Computed values

* Cd1 O5 Zn4 [#8]: vdW-DF hole mass (harmonic mean over directions) 0.392 m_e
* Hf3 O8 Zr1 [#111], (001)-plane biaxial strain: +1%: PET-MAD-S 1.6 (machine-learned potential) energy relative to the unstrained cell 4.014 meV/atom, mean in-plane stress, positive in tension 5.739 GPa
* Li1 Sc1 Se2 [#33], cell parameters taken from LiInSe<sub>2</sub>: WC (remark: doubtful) hole mass (harmonic mean over directions) 2.249 m_e
* rock-salt PbSe [Fm-3m], -1% biaxial strain in the (111) plane: GW (G0W0@LDA) calculated band gap 0.36 eV; vs lab value: unstrained PbSe (cubic, Fm-3m): band gap = 0.28 eV (direct)
* orthorhombic HgSO₄ [Pmn2₁], in the CdSO₄ lattice: PBE (remark: doubtful) hole mass (harmonic mean over directions) 1.370 m_e
* cubic iron(II,III) oxide: LDA net moment 0.57 μB/atom; vs lab value: saturation moment per atom = 0.586 μB (inverse spinel, low temperature)
* Al3 Ga1 O6 [#148]: SevenNet-l3i5+D3(BJ) (machine-learned potential) energy of formation -2.80 eV/atom
* 2H-SiC [P63mc], +0.5% uniaxial strain along [0001]: HSE06@PBE calculated band gap 3.19 eV; vs lab value: unstrained SiC (2H, P63mc): band gap = 3.33 eV
* Al3 Ni1 Ru2 [#65], (001)-plane biaxial strain: -1.5%: PBEsol lattice constant a 4.038 Å, lattice constant b 12.15 Å, lattice constant c 3.053 Å, density 7.578 g/cm³, mean distance to the nearest neighbour 2.506 Å, shortest distance from Ru to its first shell of neighbours 2.479 Å
* Mg1 O8 Ta2 Ti1 [#3]: PBEsol lattice constant a 4.650 Å, lattice constant b 5.636 Å, lattice constant c 5.003 Å, density 7.118 g/cm³, mean distance to the nearest neighbour 1.925 Å, β of the conventional cell 90.12 °
* Ge1 O4 Sn1 [#65], strained +0.75% in shear between [010] and [001]: PBE energy relative to the unstrained cell 0.138 meV/atom, shear stress 0.525 GPa
* Al1 As1 In1 Sb1 [#160], uniaxially strained by -1.5% along [0001]: r2SCAN volume 28.7 Å³/atom
* Co2 Cu1 Fe1 [#123], cell parameters taken from FeCo<sub>2</sub>Pd: PBE net moment 1.55 μB/atom
* zinc-blende gallium antimonide, uniaxially strained by -0.8% along [001]: PBEsol (remark: without LO-TO splitting) top optical phonon 224 cm-1; vs lab value: unstrained GaSb (zinc blende, F-43m): highest zone-centre phonon = 225.6 cm⁻¹ (Raman scattering)
* Al2 C3 Zr5 [#166], (11-20)-plane biaxial strain: -0.8%: PBEsol density of states within about 0.2 eV of the Fermi level 0.310 states/eV per atom, energy relative to the unstrained cell 2.013 meV/atom, mean in-plane stress, positive in tension -2.537 GPa
* As1 In2 N1 [#31], (001)-plane biaxial strain: +1.2%: PW91 mean in-plane stress, positive in tension 1.460 GPa